crystal	symmetry	system	method	remark	result	measured
Ta2Hf3Ca2O13	P1	-	r2SCAN meta-GGA	-	formation energy -3.4 eV/atom	-
K2SbAs3Te2	P-1	-	HSE06 hybrid DFT	-	computed min. direct gap 1.41 eV; computed Eg^SOC 1.26 eV	-
CsNa2Sb	Fm-3m	-	HSE06 hybrid DFT	-	computed bandgap energy 1.3 eV	-
ZnCdK2P2	Ibam	-	r²SCAN+rVV10	-	first-step O2 uptake by mass 5.0 %	-
Li5TcO6	C2/m	-	r2SCAN meta-GGA	-	formation energy -2.0 eV/atom	-
corundum-type Co2O3	-	-	r2SCAN meta-GGA	-	volume per atom 8 Å^3/atom	-
Ba3NiGe5	R32	-	r2SCAN meta-GGA	-	computed bandgap energy 0.0 eV	-
MnSrOF4	P21/m	-	r²SCAN+U	-	volume per atom 12 Å^3/atom	-
Nb5Cu4Si4	I4/m	-	DFT (PBE)	-	volume per atom 15 Å^3/atom	volume = 14.38 Å³/atom (diffraction)
CuNb5Ti4	R-3m	-	r2SCAN meta-GGA	-	largest local moment 0.43 Bohr magnetons; saturation magnetization 0.00 T; magnitude of the spin polarisation P at the Fermi energy 0.0 %	-
Rb2HgTe2O6	R-3m	-	HSE06 hybrid DFT	-	computed bandgap energy 3.8 eV	-
Mg2PtO4	Pbam	-	r2SCAN meta-GGA	-	net spin moment 0.0 μ_B/atom	-
FeO3H3	R-3	-	HSE06 hybrid DFT	-	largest local moment 4.08 Bohr magnetons; saturation magnetization 0.00 T	-
Sr2CuO2I2	I4/mmm	-	r²SCAN+rVV10	-	volume per atom 23 Å^3/atom	-
VMnO4	P21/c	-	r²SCAN+rVV10	-	formation energy -2.4 eV/atom	-
FeSr2O4	I4/mmm	transition: Curie	PBE linear response	-	Curie-Weiss temperature from linear response 986 K; magnon band width W_mag (linear-response method) 301 meV	-
As5S7Cl7	P1	-	the learned potential PET-MAD, at its own relaxed structure and not DFT's	-	MLIP-relaxed volume 30.56 Å^3/atom; formation energy ΔEf with structures relaxed and evaluated by a machine-learned interatomic potential -0.276 eV/atom; ML-potential decomposition energy (negative if stable, all structures relaxed with the same potential) 194 meV/atom	-
HgHfS2	R-3m	-	r²SCAN+rVV10	-	elastic shear modulus 19 GPa; E 47 GPa	-
IrFeSrNaO6	R3	-	r²SCAN+U	-	largest local moment 3.89 Bohr magnetons; saturation magnetization 0.00 T; min(E_non-FM) − EFM -1 meV per magnetic atom	-
CoCsO2	I-42d	-	r²SCAN+rVV10	-	formation energy -1.5 eV/atom	-
Ag2Se	P4212	-	HSE06 hybrid DFT	-	computed bandgap energy 0.4 eV	Ag2Se (P212121): band gap = 0.15 eV
Co4GdB4	P42/n	-	r2SCAN meta-GGA	-	net spin moment 0.0 μ_B/atom	-
KMnAsO4	R-3	-	r2SCAN meta-GGA	-	computed bandgap energy 2.3 eV	-
Er4InSb5	R-3m	-	r2SCAN meta-GGA	4f moments left out	net spin moment 0.0 μ_B/atom	-
AuBi2S3Cl	Cm	-	vdW-DF3-opt2	-	net spin moment 0.0 μ_B/atom	-
HeSiO2	Ima2	-	PBE0	-	net spin moment 0.0 μ_B/atom	-
MoNaRbO4	P3	-	r2SCAN meta-GGA	-	density ρ 3.68 g/cm3; signed distance to the hull of all other phases (positive above) 17 meV/atom; cohesive energy 4.93 eV/atom	-
KGaS2O8	P-3	-	HSE06 hybrid DFT	-	computed bandgap energy 7.1 eV	-
hexagonal Li3P	P63/mmc	-	r2SCAN meta-GGA	-	density ρ 1.47 g/cm3; signed distance to the hull of all other phases (positive above) -114 meV/atom; cohesive energy 2.83 eV/atom	density = 1.43 g/cm³ (hexagonal)
Mg2SiO4	Fd-3m	-	HSE06 hybrid DFT	-	bulk modulus K at the HSE06 level 191 GPa; shear modulus (HSE06) 126 GPa; Young's modulus E from the HSE06 hybrid functional 311 GPa	bulk modulus = 183 GPa (spinel), shear modulus = 119 GPa (single crystal, Brillouin scattering); Mg2SiO4 (Pnma): Young's modulus = 198 GPa (296 K, from the bulk modulus and Poisson's ratio measured by Chung)
full-Heusler MnNi2Sb	-	-	DFT (PBE)	-	density ρ 8.76 g/cm3; signed distance to the hull of all other phases (positive above) 115 meV/atom; cohesive energy 4.12 eV/atom; D(EF) 0.59 per eV per atom	-
Al2Cu2SeS3	C2	-	r²SCAN+rVV10	-	formation energy -0.9 eV/atom	-